Computed values

Task: estimate the WC result for Sr3CaS4 (Cmmm).
Answer: ΔH_f -2.4 eV atom⁻¹

Q: What does PBEsol give for MgTb (Pm-3m)?
A: The mean atomic volume is 27 Å³ per atom.
In the lab, it shows a volume of 26.96 Å³/atom (diffraction).

Task: estimate the optB88-vdW result for Y4Bi3 (I-43d).
Answer: density of states within about 0.4 eV of the Fermi energy 0.933 states/eV per atom

Q: What does r²SCAN+rVV10 give for a sheet of CoCl3 (cobalt(III) chloride) (C2/m) (2L)?
A: The VBM depth below vacuum is 7.1 eV.

Q: What does PBEsol give for LiPoSeS (F222)?
A: The density of states within about 0.4 eV of the Fermi energy is 0.227 states/eV per atom.

Q: What does WC give for the (10-10) face of MoBiF6 (R-3) (4.9 Å thick)?
A: The largest single-site spin moment (m_max) is 2.386 μB.

Task: estimate the r2SCAN result for the (110) face of LaScAl2 (P4/mmm) (12.5 Å thick).
Answer: nearest-neighbor distance averaged over all atoms 2.991 angstrom, vertical distance between the film's topmost and bottommost nuclei 10.59 angstrom and smallest interatomic separation 2.869 angstrom

Q: What does PET-OMat-S (machine-learned potential) give for a neutral In vacancy (site 2 of 2) in Pd12In3Sb (P4/mmm) (32-atom cell, from the pure elements)?
A: The energy of formation is 3.2 eV.

Task: estimate the PBEsol result for Bi4Se4I3Cl (Pm) (remark: doubtful: the cell and its end members may not have kept one structure).
Answer: ΔH_mix relative to BiSeI (Pnma) and BiSeCl (Pnma) 7.050 meV per atom

Task: estimate the r2SCAN result for a neutral vacant nickel site (VNi) in Rh2NiInC (P4/mmm) (30-atom supercell) (remark: doubtful: the cell, or its vacuum, may be too small for this result).
Answer: maximum displacement of a host atom from its unrelaxed position 0.199 angstrom

Task: estimate the HSE06 result for a neutral vacant iridium site (VIr) (site 1 of 3) in La4Ir3Cu (Pmm2) (32-atom supercell, elemental reference states) (remark: doubtful: it includes the strain energy of another functional's geometry).
Answer: energy of formation 0.9 eV

Task: estimate the r2SCAN result for magnesium replacing aluminum (MgAl) in InAlO3 (R3c) (on 1 of 8 sublattice sites).
Answer: computed largest spacing between adjacent energy levels near the Fermi level 3.192 eV and computed electronic gap between occupied and empty levels 0.000 eV

Q: What does HSE03+SOC give for Ti4InSiC2 (P-6m2)?
A: The density of states within about 0.4 eV of the Fermi energy is 0.322 states/eV per atom.

Q: What does r2SCAN give for cadmium replacing zinc (CdZn) in MgZnSn (Cmc2_1) (on 1 of 8 sublattice sites)?
A: The density of states within about 0.4 eV of the Fermi energy is 0.219 states/eV per atom.

Q: What does LDA give for the (100) surface of InAlPAs (Pmm2) (10.2 Å film)?
A: The VBM depth below vacuum is 5.3 eV.

Q: What does LDA give for titanium replacing copper (TiCu) (site 2 of 2) in kesterite Cu2ZnGeTe4 (on 1 of 8 sublattice sites) (remark: doubtful: it includes the strain energy of another functional's geometry)?
A: The substitutional energy is 0.1 eV.

Task: estimate the PBEsol result for a neutral vacant gallium site (VGa) (site 1 of 4) in Y2AgGa9 (P4/mmm) (24-atom supercell).
Answer: density of states within about 0.4 eV of the Fermi energy 0.373 states/eV per atom

Q: What does SevenNet-l3i5 (machine-learned potential) give for the (10-10) face of Zr2VCo3 (P6_3/mmc) (4.3 Å thick)?
A: The γ_surf is 2.2 J m⁻².

Task: estimate the r²SCAN+rVV10 result for the (110) surface of TiIr2In (P4/mmm) (10.5 Å film).
Answer: computed band-gap energy 0.0 eV

Task: estimate the HSE06 result for a (010) film of Ba5ZnIn2 (film thickness ~7 Å, plane indexed on the ordered lattice, Sr replacing the outermost Ba atoms).
Answer: computed band-gap energy 0.0 eV

Q: What does PBEsol give for HfPd14Ag (P4/mmm)?
A: The density of states within about 0.4 eV of the Fermi energy is 1.136 states/eV per atom.

Task: estimate the HSE12s result for neutral platinum on the rhodium site (PtRh) in Mg3RhPt2In3 (P31m) (54-atom supercell).
Answer: density of states within about 0.4 eV of the Fermi energy 0.361 states/eV per atom

Task: estimate the BLYP result for tin replacing silicon (SnSi) (6-fold site) in SrAu3Si2 (P-1) (on 1 of 8 sublattice sites).
Answer: density of states within about 0.4 eV of the Fermi energy 0.363 states/eV per atom

Q: What does LDA give for a neutral N vacancy (site 1 of 3) in Sc6N5 (C2/m) (33-atom cell)?
A: The density of states within about 0.4 eV of the Fermi energy is 0.308 states/eV per atom.

Q: What does HISS give for the (010) face of MgY2HfO6 (P2_1/c) (5.7 Å thick)?
A: The computed band-gap energy is 5.1 eV.

Task: estimate the HSE06 result for the (110) face of Ti2WAl (Fm-3m) (11.1 Å thick).
Answer: vacuum work function 4.6 eV

Task: estimate the GAM result for silicon replacing nickel (SiNi) in spinel nickel germanate (on 1 of 8 sublattice sites) (remark: doubtful: the moment doesn't fit the electron count, so bands are partly filled on this k-mesh).
Answer: total spin magnetic moment of the cell 13.88 μB and largest single-site spin moment (m_max) 1.516 μB

Task: estimate the HISS result for a (100) film of IrNi4 (approx. thickness: 8 Å, orientation: {310} (parent cubic basis), substitution: Pt for outermost Ni).
Answer: computed band-gap energy 0.0 eV

Task: estimate the HSE06 result for the (10-10) face of Ba2MgF6 (P-3m1) (5.0 Å thick).
Answer: computed minimum direct band gap 6.337 eV

Task: estimate the r2SCAN result for the (110) face of Cs2NaTiF6 (Fm-3m) (6.2 Å thick).
Answer: largest single-site spin moment (m_max) 0.755 μB

Q: What does r2SCAN give for the (010) face of TlI3 (thallium triiodide) (Pnma) (9.3 Å thick)?
A: The conduction band minimum below the vacuum level is 4.6 eV.

Q: What does PBEsol give for Ba2PbBr3I3 (P-62m) (remark: doubtful: the cell and its end members may not have kept one structure)?
A: The ΔH_mix relative to BaBrI (P-62m) and PbBrI (P-62m) is 10.04 meV per atom.